formula & space group & system & expt. & theory & remark & result \\
\hline
Te$_{2}$Br & No. 62 & bromine-site chlorine (Cl$_{\mathrm{Br}}$) (site 2 of 2), on 1 of 16 sublattice sites & undoped Te2Br (phase not stated): band gap = 0.6 eV (single crystal, electrical conductivity vs temperature) & DD-r2SCANH & - & calculated largest energy gap near the Fermi level 0.829 eV; calculated E$_{LUMO}$ − E$_{HOMO}$ 0.829 eV \\
RbAuI$_{4}$O$_{12}$ & No. 1 & neutral oxygen vacancy (V$_{\mathrm{O}}$) (site 3 of 6), 36-atom simulation cell & undoped RbAuI4O12 (C2): band gap = 2.5 eV & hybrid DFT (HSE06) & - & calculated largest energy gap near the Fermi level 2.702 eV; calculated E$_{LUMO}$ − E$_{HOMO}$ 2.702 eV \\
K$_{2}$NaCrF$_{6}$ & No. 225 & chromium-site tin (Sn$_{\mathrm{Cr}}$), on 1 of 4 sublattice sites & - & DSH & - & calculated largest energy gap near the Fermi level 5.861 eV; calculated E$_{LUMO}$ − E$_{HOMO}$ 4.054 eV; cell spin magnetic moment 10 μB; maximum spin magnetic moment on a single atom 2.644 μB \\
RbP$_{2}$H$_{3}$O$_{6}$ & No. 2 & - & - & GW (G0W0@r2SCAN) & - & calculated largest energy gap near the Fermi level 8.471 eV; calculated E$_{LUMO}$ − E$_{HOMO}$ 8.471 eV \\
HgSe & - & two-dimensional crystal & - & DFT (r2SCAN) & - & calculated largest energy gap near the Fermi level 1.302 eV; calculated E$_{LUMO}$ − E$_{HOMO}$ 1.302 eV \\
chalcopyrite AgAlS2 & I-42d & Ti substituting for Ag, 1 in 10 & undoped AgAlS2 (chalcopyrite, I-42d): band gap = 3.13 eV & DFT (r2SCAN) & - & calculated largest energy gap near the Fermi level 2.051 eV \\
zircon-type LaVO$_{4}$ & - & - & LaVO4 (monoclinic monazite, P21/c): band gap = 3.5 eV (powder) & rSCAN & - & calculated largest energy gap near the Fermi level 3.431 eV; calculated E$_{LUMO}$ − E$_{HOMO}$ 3.431 eV \\
beta-HCoO$_{2}$ & - & neutral cobalt vacancy (V$_{\mathrm{Co}}$), 64-atom simulation cell & - & DFT (r2SCAN) & doubtful: the cell's symmetry or starting geometry may have kept it from a lower structure & calculated largest energy gap near the Fermi level 1.205 eV; calculated E$_{LUMO}$ − E$_{HOMO}$ 0.000 eV \\
hexagonal GdInO$_{3}$ & - & indium-site germanium (Ge$_{\mathrm{In}}$), on 1 of 6 sublattice sites & - & DFT (r2SCAN) & - & calculated largest energy gap near the Fermi level 2.251 eV; calculated E$_{LUMO}$ − E$_{HOMO}$ 0.000 eV \\
ordered In$_{0.75}$Al$_{0.25}$As$_{0.5}$Sb$_{0.5}$ & No. 8 & - & - & hybrid DFT (HSE06) & - & calculated largest energy gap near the Fermi level 0.345 eV; calculated E$_{LUMO}$ − E$_{HOMO}$ 0.345 eV \\
La3CuSiS7 & P63 & Se substituting for S (site 3 of 3), 1 in 28 & - & hybrid DFT (HSE06) & - & calculated largest energy gap near the Fermi level 2.648 eV; calculated E$_{LUMO}$ − E$_{HOMO}$ 2.648 eV \\
Cd6SSeTe4 & P3m1, #156 & neutral antisite Se on the Te sublattice (Se_Te) (site 1 of 4), 36 atoms/cell & - & HSE12 & - & calculated largest energy gap near the Fermi level 1.324 eV; calculated E$_{LUMO}$ − E$_{HOMO}$ 1.324 eV \\